Sr₃AgPd₂Zn₃Ga₃ (Cm) by vdW-DF2 (remark: doubtful) => energy of mixing from SrPdZnGa and SrAgZnGa in the R3m structure 3.376 meV/atom
Pb₂Zn₃S₂Se₃ (R3m) by PET-OMAD-S (machine-learned potential) (remark: without LO-TO splitting) => top optical phonon 280 cm-1
lithium orthotantalate (C2/m), biaxial ε_∥ = -1%, (001) plane by DFT (PBEsol) => volume 9 Å³/atom; vs experiment: unstrained Li3TaO4 (C2/c): volume = 9.43 Å³/atom (293 K, diffraction)
ordered Cs₀.₅Rb₁.₅Te (P-4m2) by r²SCAN+D3(BJ) => energy of formation -1.2 eV/atom
AlSe (R-3m) by DFT (r2SCAN) (remark: doubtful: it includes the strain energy of another functional's geometry) => energy of formation -0.8 eV/atom
Sr₆ZrO₈ (Fm-3m) by vdW-DF3-opt2 (remark: doubtful) => hole mass (harmonic mean over directions) 1.338 m_e
YSc₂InN₄ (P4/mmm), biaxial ε_∥ = +2%, (001) plane by DFT (r2SCAN) => lowest optical phonon at the zone centre (negative if imaginary) -94.29 cm⁻¹
CoCuPd₈ (Cmmm), at a pressure of 9 GPa by hybrid DFT (HSE06) => net moment 0.5 μB/atom